First-principles data

According to PET-MAD-S 1.6+D3(BJ) (machine-learned potential), C$_{20}$H$_{14}$N$_{4}$ in P-1, No. 2 (3 GPa) has a mean atomic volume of 8.2 Å³ per atom. At the WC level, BNT in C2/m, No. 12 (remark: doubtful: it includes the strain energy of another functional's geometry) shows an E$_{f}$ of -2.44 eV per atom. At the LAK level, LiNbPtZn in F-43m shows a direction-averaged hole mass m$_{h}$ (harmonic mean) of 0.265 m₀. According to rVV10, C$_{8}$H$_{20}$AuF$_{6}$N$_{4}$P in C2/m, No. 12 (3 GPa) has a mean atomic volume of 8.1 Å³ per atom. As measured, C8H20AuF6N4P (C2/m) at ambient pressure has a volume of 9.40 Å³/atom (90 K, diffraction). At the HISS level, Ga$_{2}$Ni$_{2}$Sr in I4/mmm, No. 139 (remark: doubtful: it relaxed to a cell whose proportions differ from the given one's by over 8%) shows a mean atomic volume of 18.4 Å³ per atom. At the PBEsol level, NaP$_{3}$O$_{4}$Br$_{2}$ in Amm2, No. 38 shows a lowest q = 0 optical phonon frequency ν$_{opt}$ (minus sign if imaginary) of -359.8 cm^-1, a one-third of the trace of the high-frequency dielectric tensor of 7.544 and a static refractive index n(0) averaged over directions of 2.747. At the PBEsol+DMFT level, MgCu5S5Se in P3m1 (-0.75% biaxial strain in the (0001) plane) shows a largest screened d-shell local moment in the paramagnetic phase of 0.037 Bohr magnetons, a largest instantaneous d-electron local moment of 0.565 Bohr magnetons and a m*/m$_{band}$ of 1.036. At the HSE06 level, Cd$_{3}$PbSeTe$_{3}$ in Pmm2, No. 25 (biaxial ε$_{∥}$ = -0.5%, (001) plane) shows a largest Se–ligand distance in the first coordination shell of 2.929 angstrom and a strain perpendicular to the (001) plane of 0.691 %. According to PBEsol, PbNiK$_{2}$O$_{4}$ in P2/m, No. 10 (AFM, alternating (001) planes) has a net magnetization of 0.00 μB per atom. At the r²SCAN level, Ag2CuS2 in P21/c (at 4 GPa) shows a calculated bandgap of 0.00 eV. At the PET-OMAD-S (machine-learned potential) level, CdAgCsS$_{2}$ in P2/c, No. 13 shows a mean atomic volume of 27.3 Å³ per atom. At the HSE06 level, PtSnTi$_{2}$S$_{8}$ in P3m1, No. 156 shows a calculated minimum direct band gap of 1.217 eV.